Calculations on zinc-blende ZnS with vdW-DF-cx yield a formation energy from the elements of -0.83 eV per atom. As measured, it has a formation enthalpy of -203 kJ/mol (zinc blende, 298 K).

Calculations on indium hydroxide (In(OH)3) [R-3] with optB86b-vdW yield a unit cell dimension a of 11.335 Å and a lattice parameter c of 6.865 Å.

With DFT-r2SCAN, we obtain for K3Cu3Th2S7 [Cmcm] a cohesive energy per atom of 4.65 eV per atom.

With DFT-PBEsol, we obtain for C14 CaMg2 an average volume per atom of 27.6 Å^3/atom. When it is measured, the volume is 28.62 Å³/atom (diffraction).